First-principles data

formula & space group & case & functional & result & expt. \\
\hline
åkermanite-type Ba₂CoGe₂O₇ & - & - & PBE+U & lattice constant a 8.462 Å; c-axis length 5.620 Å & a = 8.392, c = 5.561 Å (300 K, diffraction) \\
Ga1 Na1 Te2 & P4/mmm & - & DFT-PBEsol & average volume per atom 26 Å³/atom & - \\
As2 B5 Ga1 N4 & P3m1 & - & DFT (LDA) & average volume per atom 11 Å³/atom & - \\
rutile GeO2 & P42/mnm & -2% biaxial strain in the (001) plane & DFT-PBE & me* 0.21 m_e & - \\
Hg6 Se1 Te5 & P3m1 & - & DFT-PBEsol & average volume per atom 34 Å³/atom & - \\
Au1 Na1 O8 Re2 & I-4 & - & DFT-PBEsol & lattice constant a 5.398 Å; c-axis length 11.28 Å; mass density 7.281 g cm⁻³; average nearest-neighbor distance 1.860 Å & - \\
HfTiN2 & P-6m2 & on the lattice of HfZrN2 & TPSS & DOS near EF (about ±0.2 eV) 0.328 states/eV per atom & - \\
Al1 Ga5 P6 & P3m1 & - & DFT-PBE & average volume per atom 21 Å³/atom & - \\
Ga1 O3 Sc1 & R32 & - & GW (G₀W₀@PBE) & calculated min. direct gap 5.372 eV & - \\
Pb4Sn2P2O13 & Imm2 & - & DFT-PBEsol & mass density 8.532 g cm⁻³; average nearest-neighbor distance 1.917 Å; lattice constant a 7.184 Å; lattice constant b 7.201 Å; c-axis length 10.05 Å; P-site bond length averaged over the 6 nearest neighbours 1.771 Å & - \\
Cu5 Ir5 Na1 Y1 & Cmm2 & - & PET-MAD-S 1.6 (machine-learned potential) & lowest ω_opt(Γ) (< 0 if imaginary) 63.74 cm^-1 & - \\
S4 V1 W1 & Cmmm & - & DFT (LDA) & magnetic moment per atom 0.0 Bohr magnetons per atom & - \\